1. Mg<sub>3</sub>Zn<sub>5</sub>S<sub>7</sub>Se [P3m1]: PW91 calculated bandgap 1.78 eV
2. Cr4GaAlC2 [P-6m2], +1% biaxial strain in the (0001) plane, other dimensions held: WC density of states within about 0.2 eV of the Fermi energy 0.891 states/eV per atom
3. InLi<sub>3</sub>Se<sub>2</sub> [Cmme], at p = 1 GPa: MACE-MPA-0 (machine-learned potential) atomic volume 24.5 Å³/atom
4. CdZnS<sub>2</sub> [P3m1], ordered P3m1 structure with 12% unlike-atom pairs: HSE06@PBE calculated bandgap 2.14 eV
5. InAlAsSb [R3m], [0001] axis strained uniaxially by -1.5%: PBE E<sub>strain</sub> 1.749 meV atom⁻¹, longitudinal stress in uniaxial tension (+) or compression (−) -1.251 GPa
6. MgZnO<sub>2</sub> [C2/m]: r2SCAN atomic volume 9.5 Å³/atom
7. BaSrTi2O6 [Fm-3m]: TASK calculated bandgap 2.53 eV; vs experimental value: Ba0.5Sr0.5TiO3 (alloy, Pm-3m): optical gap 3.05 eV (film, spin-coated at 5500 rpm on Si, annealed at 850 C, Tauc plot from reflectance)
8. ferroelectric LiNbO<sub>3</sub>, [11-20] axis strained uniaxially by -1.5%: PBE c lattice constant 14.06 angstrom, D<sub>calc</sub> 4.540 g/cm³, mean nearest-neighbour (NN) spacing 1.914 angstrom, min. Li–1NN distance 2.049 angstrom, longest Li–X distance (X = first-shell neighbor) 2.282 angstrom, average Poisson strain 0.374 %; vs experimental value: unstrained LiNbO3 (R3c): a = 5.15, c = 13.864 Å (single crystal, congruent composition, Li/Nb = 0.944), density 4.64 g/cm³ (298 K)
9. BiInSe<sub>2</sub>Te, two-dimensional structure: PBEsol calculated min. direct gap 1.139 eV
10. CuScGaO<sub>4</sub> [R3m]: PBEsol magnetic moment 0.12 μB per atom
11. Nb<sub>2</sub>Ti<sub>6</sub>Si<sub>7</sub>Ge [Pmmm], +1.5% [100]/[010] shear strain: LDA density of states within about 0.4 eV of the Fermi energy 0.614 states/eV per atom
12. LiZn [Pm-3m]: PBEsol lattice parameter along the a axis 3.033 angstrom, D<sub>calc</sub> 4.303 g/cm³, mean nearest-neighbour (NN) spacing 2.627 angstrom
13. NaAuCl<sub>2</sub> [P3m1]: PBE+SOC calculated bandgap 0.00 eV
14. LiRuPb2 [Fm-3m]: PBEsol+SOC density of states within about 0.2 eV of the Fermi energy 0.484 states/eV per atom, Fermi velocity averaged over the Fermi surface 4.534 10⁵ m/s
15. CuPt-ordered InGaAs<sub>2</sub>: PBE bulk modulus K 53 GPa
16. Pt<sub>6</sub>SbAs [I4mm]: PBE (remark: doubtful) density of states within about 0.2 eV of the Fermi energy 0.372 states/eV per atom
17. PdSb [P6<sub>3</sub>/mmc], from an initial WZ structure: LDA (VWN) density of states within about 0.2 eV of the Fermi energy 0.673 states/eV per atom
18. chalcopyrite-type ZnSnSb<sub>2</sub>, [001] axis strained uniaxially by +0.8%: BLYP+D3 (remark: doubtful: the differences between the cells may be largely numerical noise or rounding; without LO-TO splitting) ω<sub>max</sub>(Γ) 196 cm⁻¹
19. CsCrNb<sub>2</sub>O<sub>7</sub> [Pmc2<sub>1</sub>]: r2SCAN largest atomic spin magnetic moment 2.940 μ_B
20. NbP [I4<sub>1</sub>md]: PBEsol elastic constant C<sub>44</sub> 96.99 GPa, Poisson's ratio (Voigt–Reuss–Hill average) 0.271, longitudinal sound velocity v<sub>l</sub> (polycrystalline) 7.301 km s⁻¹, shear sound speed (polycrystalline) 4.093 km s⁻¹, Θ<sub>D</sub> (elastic) 541.7 K; vs experimental value: C44 109 GPa (tetragonal non-centrosymmetric, single crystal, 77 K, ultrasound pulse-echo)
21. In<sub>3</sub>AlB<sub>2</sub>P<sub>6</sub> [Cm]: PBE formation energy from the elements -0.04 eV atom⁻¹
22. MnSnH<sub>3</sub> [Cmcm]: PBE+D3(BJ) atomic volume 9.0 Å³/atom
23. TiGe2O6 [C2]: optB88-vdW m<sub>e</sub>* 1.35 mₑ
24. Ga<sub>5</sub>P<sub>3</sub>As<sub>2</sub> [Cm]: PET-OMat-S (machine-learned potential) formation energy from the elements -0.38 eV atom⁻¹
25. SnC<sub>7</sub> [Cm]: LDA density of states within about 0.2 eV of the Fermi energy 0.216 states/eV per atom
26. KTl2NiF6 [C2/m]: PBE+U magnetic moment 0.30 μB per atom
27. Pt [Fm-3m]: PBEsol density of states within about 0.2 eV of the Fermi energy 1.779 states/eV per atom, Fermi velocity averaged over the Fermi surface 4.308 10⁵ m/s, G<sub>H</sub> 67.49 GPa, modulus of elasticity (Hill average) 187.9 GPa, elastic constant C<sub>11</sub> 359.7 GPa, elastic constant C<sub>12</sub> 255.0 GPa; vs experimental value: shear modulus 64 GPa (approximate, sample dependent), Young's modulus 170 GPa (fcc, 293 K), C11 346.7 GPa (single crystal, 300 K), C12 250.7 GPa (fcc, 298 K)
28. CeRhHg2In3 [P-4m2]: revTPSS (remark: doubtful: it includes the strain energy of another functional's geometry) formation energy from the elements -0.35 eV atom⁻¹
29. HfZrNb<sub>2</sub>O<sub>8</sub> [P2]: LDA density of states within about 0.4 eV of the Fermi energy 0.466 states/eV per atom
30. SnGeO<sub>3</sub> [C2/m], under biaxial strain of +0.75% in the (001) plane: PET-OMat-S+D3(BJ) (machine-learned potential) atomic volume 13.7 Å³/atom
31. wurtzite MgO [P6<sub>3</sub>mc], keeping the ZnO lattice: HSE03 calculated min. direct gap 5.051 eV; vs experimental value: unstrained MgO (rock-salt, Fm-3m): band gap 7.8 eV (approximate)
32. Al<sub>2</sub>SbBr [Cm]: HSE06@PBE calculated bandgap 0.53 eV